First-principles data

| crystal | space group | case | theory | result | expt. |
|---|---|---|---|---|---|
| rock-salt YN | Fm-3m, #225 | - | r²SCAN | volume 14.7 Å³ per atom | volume 14.50 Å³/atom (diffraction) |
| SnMo2Se8 | P-3m1 | - | rev-vdW-DF2 | volume 29.3 Å³ per atom | - |
| orthorhombic CBr3F | Pnma, #62 | at 6 GPa | vdW-DF-cx | harmonic mean of the directional hole effective masses 1.539 mₑ | - |
| CoNiCl6 | P-31m | - | MS-PBEl | magnetic moment 0.12 μ_B/atom | - |